DFT results

[r2SCAN meta-GGA] PbSb2O6-type CaSb2O6 (P-31m, no. 162): atomic volume = 13.4 Å3/atom; vs expt.: volume 13.27 Å³/atom (294 K, diffraction)